First-principles data

We ran PW91 on Ba2ZrPbO6 [P4/mmm] and found that its computed band gap is 0.21 eV. When monoclinic Cd4S2SeTe [Pm] is calculated with PBEsol, the computed band gap is 0.21 eV. When rhombohedral Li2TaVO6 [R3] is calculated with HSE06+D3(BJ), the computed band gap is 3.86 eV. When gamma-cuprous bromide [F-43m] (under biaxial strain of +3% in the (001) plane) is calculated with HSE06, the computed band gap is 1.23 eV. Measurements on unstrained CuBr (zincblende, F-43m) find a band gap of 3.0 eV (direct, approximate). When orthorhombic In2GaSb3 [Imm2] (+3.6% [100] uniaxial strain, lateral dimensions fixed) is calculated with AM05, the computed band gap is 0.00 eV. When monoclinic zirconium oxide (under biaxial strain of -1.5% in the (010) plane) is calculated with PBE, the computed band gap is 3.61 eV. Experimentally, unstrained ZrO2 (P21/c) has a band gap of 5.5 eV. When tetragonal LaYAl2O6 [P4/mmm] (P = 5 GPa) is calculated with HSE06@PBE, the computed band gap is 4.89 eV. We ran PBE on orthorhombic YScIn2N4 [Pmm2] (Pmm2 site ordering, fraction of unlike pairs = 46%) and found that its computed band gap is 1.28 eV. We ran mBJ on CdZnSe2 [R3m] and found that its computed band gap is 2.01 eV. As measured, CdZnSe2 (alloy, F-43m) has a band gap of 2.1 eV (experimental value quoted from Adachi's 2009 compilation). We ran rev-vdW-DF2 on Cu2GeSnO4 [P4mm] (on the lattice of Cu2CdSnO4) and found that its computed band gap is 0.00 eV. When monoclinic SnGe3Se3Te [Pm] is calculated with SCAN, the computed band gap is 0.37 eV. We ran SCAN on Mg2CdZnO4 [P3m1] (P3m1 order with 20% unlike pairs) and found that its computed band gap is 1.14 eV. We ran TPSS on thortveitite-type indium digermanate [C2/m] ([010] axis strained uniaxially by +2%) and found that its computed band gap is 2.18 eV. Measurements on unstrained In2Ge2O7 (C2/m) find a band gap of 4.43 eV. When cubic Cr3Si (trichromium silicide) [Fm-3m] (+3% biaxial strain parallel to (110), zero out-of-plane strain) is calculated with PBE (remark: doubtful), the computed band gap is 0.00 eV. As measured, unstrained Cr3Si (A15, Pm-3n) has a band gap of 0 eV (metallic, no gap). We ran HSE06@PBE on monoclinic WMo3O12 [Pm] ([100] axis strained uniaxially by -2.4%) and found that its computed band gap is 2.32 eV. When β-Ga2O3 [C2/m] is calculated with LAK, the computed band gap is 2.88 eV. As measured, it has a band gap of 4.7 eV (beta (monoclinic), XPS O 1s energy loss). When trigonal Pb3HfZrTiO9 [P3m1] (under biaxial strain of -1% in the (0001) plane) is calculated with PBEsol, the computed band gap is 2.73 eV. We ran PBE on tetragonal Fe2CoPd [P4/mmm] (under biaxial strain of -2.4% in the (001) plane) and found that its computed band gap is 0.00 eV. We ran r2SCAN on monoclinic Y2TaPO8 [Cm] and found that its computed band gap is 3.20 eV. We ran HSE06 on rhombohedral InSbSe2Te [R3m] (with the lattice vectors of BiSbSe2Te) and found that its computed band gap is 0.78 eV. When Ge2Sb2Te5 [Cm] (-1.2% uniaxial strain along [010]) is calculated with HSEsol, the computed band gap is 0.00 eV. When unstrained Ge2Sb2Te5 (alloy, P-3m1) is measured, the optical gap is 0.5 eV (optical absorption edge). We ran HSE06@PBE on trigonal InGa3Te4 [P3m1] ([1-100] axis strained uniaxially by +1.5%) and found that its computed band gap is 0.55 eV. When wurtzite carborundum ([0001] axis strained uniaxially by -1.5%) is calculated with LDA, the computed band gap is 2.22 eV. In the lab, unstrained SiC (2H, P63mc) shows a band gap of 3.33 eV (indirect, exciton gap). We ran HSE06 on trigonal Se [P3221] and found that its computed band gap is 1.06 eV. Experimentally, Se (P3221) has a band gap of 1.8 eV (0 K).